First-principles data

| Formula | Symmetry | Theory | Remark | Result | expt. |
|---|---|---|---|---|---|
| CsScBr₄ | C2/c, No. 15 | r²SCAN+rVV10 | - | b-axis hole mass mh,b 2.0 mₑ; hole band mass in a direction inclined at 10° to [001] 2.5 mₑ; hole effective mass mh* at 10° from the (100) normal 4.9 mₑ | - |
| Rb2EuP4O12 | I-4 | r²SCAN | - | m(Eu) 6.79 μ_B | - |
| Rb₂SbBr₅ | I4mm, No. 107 | r²SCAN+rVV10 | - | hole effective mass in the ab plane 1.2 mₑ | - |
| Rb₂MgThTe₄ | P2/m, No. 10 | r²SCAN+rVV10 | - | ⟨q_Bader⟩(Rb) 0.77 e; ⟨q_Bader⟩(Mg) 1.64 e; ⟨q_Bader⟩(Th) 2.08 e; ⟨q_Bader⟩(Te) -1.32 e | - |
| C₇H₅N₃O | P2₁/c, No. 14 | r²SCAN+rVV10 shifted to the HSE06 gap | - | n(0) 1.87; high-frequency dielectric constant 3.49; optical constant n at 589 nm 1.95; long-wavelength birefringence 0.576; birefringence (λ = 589 nm) 0.704; Abbe number (νd) 13 | - |
| Rh₄PdIn₅ | P4/mmm, No. 123 | r²SCAN | - | DOS(EF) 0.38 per eV per atom | - |
| CaRh₂Si₂ | I4/mmm, No. 139 | r²SCAN | - | shear modulus 83.7 GPa; modulus of elasticity 207 GPa; ν 0.24; mass density 6.04 g/cm^3; bulk modulus of elasticity 129 GPa; A^U 0.27 | - |
| BiCuGe₂S₆ | C2/c, No. 15 | r²SCAN | - | ΔHf -0.31 eV atom⁻¹ | - |
| Sc2CuGa3 | Pmm2 | r²SCAN | - | elastic stiffness C44 74.6 GPa; elastic stiffness C55 72.0 GPa; elastic stiffness C66 72.2 GPa | - |
| Cs₂K₃IrO₆ | C2/m, No. 12 | r²SCAN | - | splitting between the top valence band and the next same-spin band 0.00 eV | - |
| CsTlMgBr6 | P312 | r²SCAN+rVV10 | - | absolute value of eQV_zz/h at the bromine nucleus 181 MHz; Br NQR frequency ν_NQR (highest line) 98.1 MHz | - |
| Ti₂CoIr₉ | P4/mmm, No. 123 | r²SCAN | - | average volume per atom 14.1 Å^3/atom | - |
| C4H2N5O6Rb | Pc | r²SCAN+rVV10 | - | avg. Bader vol. (Rb) 25.0 Å^3; avg. Bader vol. (C) 6.9 Å^3; avg. Bader vol. (O) 16.0 Å^3; avg. Bader vol. (N) 10.8 Å^3; avg. Bader vol. (H) 3.6 Å^3 | - |
| Ca8Mg2Sn | Immm | r²SCAN | - | EFG tensor eigenvalue Vzz for Mg -0.19 ×10²¹ V/m²; η of the EFG at Mg 0.80; absolute value of eQV_zz/h at the magnesium nucleus 0.912 MHz; Mg NQR frequency ν_NQR (highest line) 0.249 MHz; EFG tensor eigenvalue Vzz for Sn -11.9 ×10²¹ V/m²; η of the EFG at Sn 0.86 | - |
| RbMgAuSe₂ | Cmme, No. 67 | r²SCAN+rVV10 shifted to the HSE06 gap | - | direct absorption onset at α = 1 μm⁻¹ 3.13 eV; calculated energy difference ΔE (absorption onset minus band gap) 0.21 eV; direct absorption onset at α = 10 μm⁻¹ 3.75 eV; α_direct at λ = 589 nm 0.00 per μm; ideal solar cell efficiency η (thickness L = 0.5 μm, direct absorption) 3.6 % | - |
| Sc₂ZnB₆ | Pbam, No. 55 | r²SCAN | - | lightness in the CIE L*a*b* color space 71; CIELAB a* (+ red, − green) 0.00; CIELAB yellow-blue coordinate b* 1; C*ab 1 | - |
| Ba2In3Ga4Sn | P-4m2 | r²SCAN | - | DOS(EF) 0.28 per eV per atom | - |
| Fe5Ge2 | C2/m | r²SCAN | - | shear modulus 55.4 GPa; modulus of elasticity 147 GPa; ν 0.33; mass density 8.06 g/cm^3; bulk modulus of elasticity 142 GPa; A^U 3.3 | - |
| CsYAuTe₃ | Cmcm, No. 63 | r²SCAN+rVV10 | - | volume-normalised absorption cross-section of a small spherical particle in water over 400–700 nm 4.4 μm²/μm³; volume-normalised absorption cross-section of a small spherical particle in water over 700–1350 nm 13 μm²/μm³ | - |
| SrCeI₄ | C2/c, No. 15 | r²SCAN+U | - | Ce-site μ_spin magnitude (incl. SOC) 1.37 μ_B | - |
| FrAtCl₄ | C2/c, No. 15 | r²SCAN+rVV10 | - | energy above the hull (EAH) 0.0 meV atom⁻¹; mass density 4.62 g/cm^3; spin-orbit-corrected formation energy per atom -1.211 eV atom⁻¹ | - |
| In₃SiF₇ | Cm, No. 8 | HSE | - | calculated min. direct gap 3.20 eV; calculated band gap with SOC 2.56 eV | - |
| GaAlVF₆ | P312, No. 149 | r²SCAN+U | - | average volume per atom 14.7 Å^3/atom | - |
| MnFeGaO₄ | Imma, No. 74 | r²SCAN+U | - | electron effective mass 2.60 mₑ | - |
| Cs₃LiF₄ | C2/m, No. 12 | HSE | - | calculated electronic band gap 7.78 eV | - |
| Ba₃Zn₂In₂Sn₄ | P-3m1, No. 164 | r²SCAN | - | Re(ε) at 633 nm 6.8; imaginary part of the dielectric constant at a wavelength of 633 nm 19 | - |
| Cs₂LiCmCl₆ | Fm-3m, No. 225 | r²SCAN+rVV10 | - | minimum Li–Cl interatomic distance 2.56 Å; closest curium–chlorine separation 2.69 Å; minimum Cs–Cl interatomic distance 3.71 Å | - |
| ScSnTe₃ | P2₁/m, No. 11 | r²SCAN+rVV10 | - | scandium 3d density of states at the Fermi energy per eV per scandium atom 0.25; tin 5s density of states at the Fermi energy per eV per tin atom 0.31; tin 5p density of states at the Fermi energy per eV per tin atom 0.18; tellurium 5s density of states at the Fermi energy per eV per tellurium atom 0.006; tellurium 5p density of states at the Fermi energy per eV per tellurium atom 0.32 | - |
| BaB2O4 | Imma | r²SCAN | - | average volume per atom 11.2 Å^3/atom | BaB2O4 (R3c): volume 13.85 Å³/atom (173 K, diffraction) |
| La₄Sb₂AsS | P2/m, No. 10 | r²SCAN+rVV10 | - | DOS(EF) 0.29 per eV per atom | - |
| VAu | C2/m, No. 12 | r²SCAN | With all its spins parallel, the crystal lies 33 meV per spin above this order in r2SCAN, which is far less than in the model. So its spins don't follow the model, and none of these values can be relied on | mean-field critical temperature 862 K; Curie–Weiss temperature -1600 K; bandwidth of spin-wave excitations 402 meV; maximum spin wave speed c_max 130 km s⁻¹ | - |
| PaUS4 | I41/amd | r²SCAN | - | Pa-site μ_spin magnitude (incl. SOC) 0.39 μ_B; U-site μ_spin magnitude (incl. SOC) 2.20 μ_B; total ms (with SOC) 2.78 μB per formula unit | - |